Simulation summary

Crystal	Space group	Case	experiment	Theory	Remark	Calculated band-gap energy [eV]
CdSe	-	(10-10)-oriented film, about 15 Å thick, with Te for the outermost Se	-	RPBE	-	0.75
trigonal Sn$_2$SeS$_3$	P-3m1, no. 164	-	-	HSEsol	-	1.75
cubic Rb$_2$SbCl$_6$	Fm-3m, no. 225	(111) slab, 17.5 Å film	-	r²SCAN	-	0.00
tetragonal Mg$_3$SSe$_2$	I-4m2, no. 119	(100) slab, 4.1 Å film	-	HSE06@PBE	-	4.08
tetragonal Ba$_2$SnO$_4$	I4/mmm, no. 139	-	-	HSE06@PBE	-	3.97
orthorhombic AsVO$_4$	Cmcm, no. 63	-	-	HSEsol	doubtful: the step to a band edge, which was taken from another method's bands, may not hold here	2.81
monoclinic InAl$_2$GaP$_4$	Cm, no. 8	-	-	GLLB-SC	-	2.19
monoclinic Pb$_3$Se$_2$Te	P2$_1$/m, no. 11	(010) slab, 6.6 Å film	-	HSE06	-	0.90
monoclinic MnZnCl$_4$	C2/m, no. 12	nanosheet, 2 layers	-	B3LYP	-	4.49
InGaSeTe	Cm	-	-	HSE06@PBE	-	0.66
tetragonal Cs$_2$PdHgCl$_6$	I4/mmm, no. 139	-	-	HSE06@PBE	-	2.34
alpha-quartz SiO2	P3221	(0001) surface, 9.1 Å film	bulk SiO2 (quartz, P3121): band gap = 9.0 eV (approximate)	PBEsol	-	3.72
KNaSe	F-43m	(110) surface, 5.2 Å film	-	r²SCAN	-	2.43
orthorhombic GeSiO$_4$	C222$_1$, no. 20	(110) slab, 5.1 Å film	-	vdW-DF2	-	4.06
wurtzite BeO	P63mc	(10-10) surface, 4.7 Å film	bulk BeO (wurtzite, P63mc): band gap = 10.6 eV	PBE	-	5.43
diamond-cubic Ge	Fd-3m	(111) surface, 13.3 Å film, hydrogen-capped	-	HSEsol	-	0.85